Calculated properties

According to rev-vdW-DF2, CN2OTe2 in P212121 has an optical transition energy (median) of 1.840 eV.
At the DFT (LDA) level, hcp Zn in P63/mmc shows a density of electronic states g(E) within roughly 0.2 eV on either side of the Fermi level of 0.183 states/eV per atom and a Fermi velocity averaged over the Fermi surface of 14.50 10⁵ m/s.
As measured, Rh (Fm-3m) has a volume of 13.75 Å³/atom (diffraction). According to MACE-MPA-0 (machine-learned potential), hcp rhodium metal has an atomic volume of 14.1 Å³ per atom.
According to DFT (r2SCAN), Cs2HfClBr5 in I4mm has a calculated minimum vertical band gap of 3.687 eV.
According to DFT-PBEsol, Co2Rh3V3 in #71 (at 4 gigapascals) has a unit cell dimension a of 3.544 Å, a cell length b of 3.683 Å, a c of 14.93 Å, a ρ_calc of 9.878 g/cc, an average nearest-neighbor distance of 2.481 Å and a d_min(Co–first shell) of 2.413 Å.
At the rVV10 level, AsFO in #4 shows an atomic volume of 16.6 Å³ per atom.
At the hybrid DFT (HSE06) level, Mo5Ni2Ru3 in #8 (at 5 gigapascals) shows an atomic volume of 13.6 Å³ per atom.
According to HISS, SrSi4O9 in C2 has a compression modulus of 164 GPa.
At the optB86b-vdW level, MgPbS2 in #156 (at 8 gigapascals) shows an electron effective mass of 0.49 m₀.
Experimentally, YZn (Pm-3m) has a volume of 22.90 Å³/atom (diffraction). At the PET-OMat-S (machine-learned potential) level, CsCl-type YZn shows an atomic volume of 22.9 Å³ per atom.
At the DFT (r2SCAN) level, BaLu2O6Sr2 in #139 (cell parameters taken from BaSr2Sc2O6) shows a calculated electronic band gap of 2.53 eV.
According to DFT-PBEsol, CdInLiSe3 in #8 (+2% (010) biaxial strain) has an atomic volume of 27.2 Å³ per atom.
According to LAK, AsTiW in #189 has an atomic volume of 15.8 Å³ per atom.
According to DFT-PBEsol, In2N5Sc2Y in #160 ([0001] axis strained uniaxially by +0.5%) has an atomic volume of 12.4 Å³ per atom.
At the hybrid DFT (HSE06) level, NbCr3C4 in Fmm2 shows an atomic volume of 8.8 Å³ per atom.
According to CAM-B3LYP, Br2F4Pb3 in #164 has a calculated electronic band gap of 7.18 eV.